DFT results

compound & space group & experiment & functional & mean atomic volume [A^3/atom] \\
\hline
Sr$_2$Zn$_2$Sb$_3$As & I4mm & - & r2SCAN+rVV10 & 26.1 \\
Ba$_3$InTe$_4$I & I4/mcm & - & DFT-r2SCAN & 39.0 \\
nickel monosulfide & P4$_2$/m & NiS (R3m): volume 14.02 Å³/atom (diffraction) & DFT-r2SCAN & 14.4 \\
BeB$_5$P$_3$ & P3m1 & - & DFT-PBE & 10.1 \\